First-principles data

MgLi5P (space group P4/mmm) was studied in DFT (PBEsol), where its calculated band gap equals 0.00 eV.
Within DFT (PBE), CaZrRh2In10 (space group Pmmm) (ε_[001] = -1.2%, uniaxial) is found to have a calculated band gap of 0.00 eV.
K2TaNbO6 (space group C2) was studied in DFT (PBEsol), where its calculated band gap equals 3.79 eV. In experiments on KTa0.5Nb0.5O3 (alloy), the band gap is 3.6 eV.
Ba2ZrSnO6 (space group P4/mmm) (+1% uniaxial deformation along [100], cell otherwise fixed) was studied in HSE06@PBE, where its calculated band gap equals 3.84 eV. Experiment gives unstrained BaZr0.5Sn0.5O3 (alloy, Pm-3m) a band gap of 4.2 eV (UV-vis diffuse reflectance at room temperature).
Within PW91, HfTi2SiO8 (space group Pmm2) (same cell size and shape as HfTi2GeO8) is found to have a calculated band gap of 1.70 eV.
aluminium arsenide (+1.5% uniaxial deformation along [111], cell otherwise fixed) was studied in GW (G0W0@PBE), where its calculated band gap equals 1.99 eV. Experimentally, unstrained AlAs (F-43m) has a band gap of 2.16 eV (approximate).
cubic disilver oxide was studied in HSEsol, where its calculated band gap equals 1.15 eV. Experimentally, it has a band gap of 1.46 eV (p-type).
Within DFT (PBEsol), Mg5Al (space group P2/m) is found to have a calculated band gap of 0.00 eV.
Within GW (G0W0@PBE), zirconium titanate (space group I-4m2) (+1.5% (001) biaxial strain) is found to have a calculated band gap of 3.58 eV. In the lab, unstrained ZrTiO4 (alloy, Pbcn) shows a band gap of 3.65 eV (diffuse reflectance at room temperature).
Within PBE+rVV10L, NiAs-type ferrous telluride (+1% uniaxial deformation along [0001], cell otherwise fixed) is found to have a calculated band gap of 0.00 eV.
Within PBEsol+D3(BJ), LuF3 (space group P-3m1) (+3% shear strain between [1-100] and [11-20]) is found to have a calculated band gap of 6.73 eV.
Al2PAs (space group Pmn21) was studied in GW (G0W0@PBE), where its calculated band gap equals 2.06 eV.